{"formula": "Cr3B4", "sg": "Immm", "case": "-2.4% uniaxial strain along [001]", "xc": "DFT (PBEsol)", "volume [Å³/atom]": 7.7, "observed": "unstrained Cr3B4 (Immm): volume = 8.20 Å³/atom (diffraction)"}
{"formula": "tetragonal FeCu2Al4", "sg": "I4/mmm", "xc": "DFT (PBEsol)", "volume [Å³/atom]": 13.7}
{"formula": "orthorhombic ScOCl", "sg": "Pmmn", "xc": "GLLB-SC", "electron effective mass [m_e]": 1.30}
{"formula": "orthorhombic WCrCo6", "sg": "Pmm2", "xc": "DFT (r2SCAN)", "remark": "doubtful", "magnetic moment [μB/atom]": 0.53}